How well do first-principles methods describe rhombohedral GeSe?

Lattice constant c. Experiment gives 10.01 Å (powder XRD). Calculations give 10.37 Å with DFT (PBE), 10.2 Å with rev-vdW-DF2, 9.779 Å with DFT-LDA and 9.84 Å with DFT (PBEsol).